Computed values

PBE+U gives Ag2F13Na3V2 (C2/m, monoclinic) a maximum spin magnetic moment on a single atom of 1.030 μ_B.
DFT (PBE) gives CoF4Li (P2_1/c, monoclinic) (-1% strain applied along the [100] axis) (remark: not the ground state) a maximum spin magnetic moment on a single atom of 3.115 μ_B, a strain energy of 0.272 meV atom⁻¹ and a uniaxial stress σ (positive in tension) of -0.616 GPa. Experimentally, unstrained CoF4Li (P21/c) has an ordered moment of 3.62 μB (for Co, 2 K, neutron powder diffraction).
PBE+U predicts that Cu2EuSb2 (P4/nmm, tetragonal) has a maximum spin magnetic moment on a single atom of 6.730 μ_B. Measurements on Cu2EuSb2 (P4/nmm) find an ordered moment of 7.08 μB (for Eu, give or take 0.15, at 0.4 K, by neutron diffraction, on a powder).
mBJ gives Co3O4 (Fd-3m, cubic) (P = 3 GPa) a maximum spin magnetic moment on a single atom of 3.071 μ_B. Measurements on Co3O4 (spinel, Fd-3m) at ambient pressure find an ordered moment of 3.4 μB (for Co, neutron diffraction).
PBE+U predicts that F13NaNi4 (I-4, tetragonal) has a maximum spin magnetic moment on a single atom of 2.250 μ_B.
DFT (PBE) predicts that R-MnO2 has a maximum spin magnetic moment on a single atom of 2.744 μ_B. As measured, MnO2 (P42/mnm) has an ordered moment of 2.34 μB (for Mn).
r2SCAN meta-GGA predicts that BCoMgO4 (Ccc2, orthorhombic) has a maximum spin magnetic moment on a single atom of 2.830 μ_B.
r2SCAN meta-GGA predicts that Li12Mn4SO11 (Amm2) (remark: not the ground state) has a maximum spin magnetic moment on a single atom of 3.063 μ_B.
DFT (PBE) gives Cs4MnAs2Cl12 (R-3m) (-1.5% uniaxial strain along [1-100]) a maximum spin magnetic moment on a single atom of 4.652 μ_B.
r2SCAN meta-GGA predicts that NaMn3Fe4O12 (Im-3) has a maximum spin magnetic moment on a single atom of 3.880 μ_B.
r2SCAN meta-GGA gives FeNa4O3 (Cc, monoclinic) (+1% strain applied along the [001] axis) a maximum spin magnetic moment on a single atom of 3.492 μ_B, a strain energy of 0.364 meV atom⁻¹ and a uniaxial stress σ (positive in tension) of 0.667 GPa.
PW91 gives a 2D form of Te2V a maximum spin magnetic moment on a single atom of 0.683 μ_B.
r2SCAN meta-GGA gives Mn6NaO12Tl (P2, monoclinic) a maximum spin magnetic moment on a single atom of 3.750 μ_B.
PBE+U gives ordered Na0.5Li1.5CrO3 (P2/c, monoclinic) a maximum spin magnetic moment on a single atom of 2.120 μ_B.
DFT (PBE) gives a 2D form of CrIO (remark: not the ground state) a maximum spin magnetic moment on a single atom of 2.919 μ_B.
r2SCAN meta-GGA predicts that Mn2O8SrV2 (R-3, rhombohedral) has a maximum spin magnetic moment on a single atom of 4.450 μ_B.
r2SCAN meta-GGA gives CsNaO3V (Cmcm, orthorhombic) a maximum spin magnetic moment on a single atom of 1.050 μ_B.
r2SCAN meta-GGA gives CaNi3O12Ti4 (Im-3, cubic) a maximum spin magnetic moment on a single atom of 1.660 μ_B.
r2SCAN meta-GGA predicts that AgAs2CoO7 (P2_1, monoclinic) has a maximum spin magnetic moment on a single atom of 2.890 μ_B.
DFT (PBE) predicts that B3CCrLu (Pbam, orthorhombic) has a maximum spin magnetic moment on a single atom of 0.000 μ_B.
PBE+U predicts that Cl6Eu4O (P6_3mc, hexagonal) has a maximum spin magnetic moment on a single atom of 6.740 μ_B.
PBE+U predicts that NaMnZr2F11 (C2/m) has a maximum spin magnetic moment on a single atom of 4.690 μ_B.
PBE+U predicts that Eu2O5Sc2 (Ima2, orthorhombic) has a maximum spin magnetic moment on a single atom of 6.720 μ_B.
DFT (PBE) gives Cr2HfNi9 (I4/mmm, tetragonal) a maximum spin magnetic moment on a single atom of 1.750 μ_B.